Calculated properties

| formula | symmetry | case | method | mean atomic volume [Å³ per atom] | lab value |
|---|---|---|---|---|---|
| tungsten molybdenum oxide (W2MoO9) | P4/mmm | - | GGA-PBEsol | 13.7 | - |
| gallium aluminum nitride (Ga5AlN6) | R3 | - | PET-OMAD-S (machine-learned potential) | 11.2 | - |
| Sn2GeSiO8 | Pmmm | (100) in-plane biaxial strain of +1% | rigid-ion Morse (force field) | 10.6 | - |
| indium gallium oxide (InGa3O6) | Cm | - | GFN1-xTB (tight binding) | 11.9 | - |
| h-BN | - | (0001) in-plane biaxial strain of -1.5% | LDA | 8.5 | unstrained BN (P63/mmc): volume = 9.04 Å³/atom (diffraction) |
| hafnium tantalum titanium silicide (HfTaTi2Si4) | Pmmm | - | LAK | 15.9 | - |
| CuPt7 intermetallic | Fm-3m | uniaxial strain ∥ [110]: +0.5% | PET-OMAD-S (machine-learned potential) | 14.6 | unstrained CuPt7 (Fm-3m): volume = 14.77 Å³/atom (diffraction) |
| potassium manganese sulfide (K2MnS2) | Ibam | uniaxial strain ∥ [100]: -1.6% | MACE-MPA-0+D3(BJ) (machine-learned potential) | 26.7 | unstrained K2MnS2 (Ibam): volume = 27.06 Å³/atom (diffraction) |